First-principles data

- monoclinic MoZn3In8Sn4Sb15Se(10-1) slab (space group Cm): r2SCAN+rVV10 surface energy 0.6 J m-2
- tetragonal Li6Cd2ZnSi3Se12(116) slab (space group I-4): band alignment (HSE06, as a correction to r2SCAN+rVV10) (remark: about 0.4 eV less on a face of like energy) depth of the valence band edge below the water oxidation level at pH 7 with the HSE06 hybrid functional 1.86 eV
- tetragonal Re-Co compound ReCo8 (space group I4/mmm): r²SCAN ΔE_f 0.1 eV per atom
- triclinic ordered K0.25Na1.75BaMgP2O8 (space group P1): r²SCAN Young's modulus of elasticity 129 GPa
- trigonal HfZnP2 (hafnium zinc phosphide) (space group P3m1): HSE total magnetic moment per atom 0.0 Bohr magnetons per atom
- tetragonal Ba-Mg-Bi compound BaMg2Bi2 (space group I4/mmm), elements: metals: r2SCAN+rVV10 (remark: another defect is cheaper) energy cost of the most favourable interchange of two atoms of different species 3.76 eV
- TaMo7Ge4Si12 (space group P4/mmm): r²SCAN incompressibility 205 GPa
- tetragonal LaSCl (space group P4/nmm): an estimate of Ce³⁺'s light (PBEsol ΔSCF and a learned potential's force constants, scaled to measurement) predicted energy of the 5d–4f luminescence of Ce³⁺ 3.20 eV
- monoclinic NaSiSe2 (space group P2/c): r²SCAN total magnetic moment per atom 0.0 Bohr magnetons per atom
- orthorhombic K24Ir8O33 (potassium iridium oxide) (space group Cmm2): r²SCAN (remark: the magnetic order is undecided) total magnetic moment per atom 0.0 Bohr magnetons per atom
- orthorhombic Ag2SnTe2Se (space group Cmc21): r2SCAN+rVV10 (remark: another defect is cheaper) energy cost of the most favourable interchange of two atoms of different species 0.85 eV
- monoclinic BeZn2Si3As6 (space group C2): HSE theoretical bandgap 1.8 eV
- monoclinic BaBiCl5 (barium bismuth chloride) (space group C2/c): HSEsol theoretical minimum vertical gap between the valence and conduction bands 3.36 eV, theoretical fundamental gap including spin–orbit effects 2.64 eV, theoretical density 3.50 g/cm³, decomposition energy (negative if stable) 73 meV/atom
- tetragonal TlInP2 (thallium indium phosphide) (space group I-42d): r2SCAN+rVV10 ΔE_f -0.1 eV per atom
- monoclinic TlYW2O8 (thallium yttrium tungsten oxide) (space group C2/c): r2SCAN+rVV10 incompressibility 114 GPa
- La6IrGa2 (space group P-62m): GGA-PBEsol theoretical density 7.74 g/cm³, decomposition energy (negative if stable) 26 meV/atom, electronic density of states at the Fermi level N(E_F) 0.82 per eV per atom
- orthorhombic MgRe2N4 (magnesium rhenium nitride) (space group Pnnm): r²SCAN total magnetic moment per atom 0.0 Bohr magnetons per atom
- tetragonal Mn5NiPd20I2 (manganese nickel palladium iodide) (space group P4mm): r²SCAN theoretical bandgap 0.0 eV
- monoclinic Ir5PtIn3SnS4 (space group P2): HSE theoretical bandgap 0.5 eV
- tetragonal Tc-Ga-Al compound TcGa2Al (space group P42/mnm): r²SCAN ΔE_f -0.2 eV per atom
- tetragonal Li-La-Cu-Bi compound LiLa6Cu5Bi8 (space group I-4): r2SCAN+rVV10 theoretical density 9.26 g/cm³, cohesive energy per atom 4.20 eV per atom
- trigonal Ag3Zr2O6 (silver zirconium oxide) (space group P-31m): r²SCAN ΔE_f -2.0 eV per atom
- monoclinic Co3NiGe4 (cobalt nickel germanide) (space group Pm): r²SCAN theoretical density 8.35 g/cm³, cohesive energy per atom 4.43 eV per atom, electronic density of states at the Fermi level N(E_F) 0.14 per eV per atom
- LiTiTa3N5 (space group C2/m): r²SCAN theoretical density 11.09 g/cm³, cohesive energy per atom 6.85 eV per atom, electronic density of states at the Fermi level N(E_F) 0.073 per eV per atom
- rhombohedral CaGeO3(10-11) slab (space group R-3): r²SCAN surface energy 0.9 J m-2
- tetragonal Sm-Hf-Rh compound SmHf2Rh3 (space group P4/mmm): r²SCAN γ (most stable face and termination) 1.25 J m-2, Φ (lowest-energy face, lowest-energy termination) 2.05 eV, proportion of rhodium on the lowest-energy crystal face as viewed from above 50 %
- tetragonal InSn2Sb (indium tin antimonide) (space group I-42d): r2SCAN+rVV10 modulus of elasticity in shear 21 GPa, Young's modulus of elasticity 54 GPa
- monoclinic CaY2HfSe6 (calcium yttrium hafnium selenide) (space group C2/m): an optimally tuned hybrid with spin-orbit coupling theoretical bandgap 2.7 eV
- delafossite CuInO2 (space group R-3m): r2SCAN+rVV10 modulus of elasticity in shear 39 GPa, Young's modulus of elasticity 107 GPa
- rhombohedral Ta-Ni-Be compound TaNi4Be(21-31) slab (space group R3m), ISPIN = 1: r²SCAN surface energy 2.8 J m-2
- cubic Tl2Ti2O7 (thallium titanium oxide) (space group Fd-3m): r2SCAN+U incompressibility 181 GPa
- orthorhombic LaBi2CuO4Br2 (space group C222): HSE atomic volume 21 A^3/atom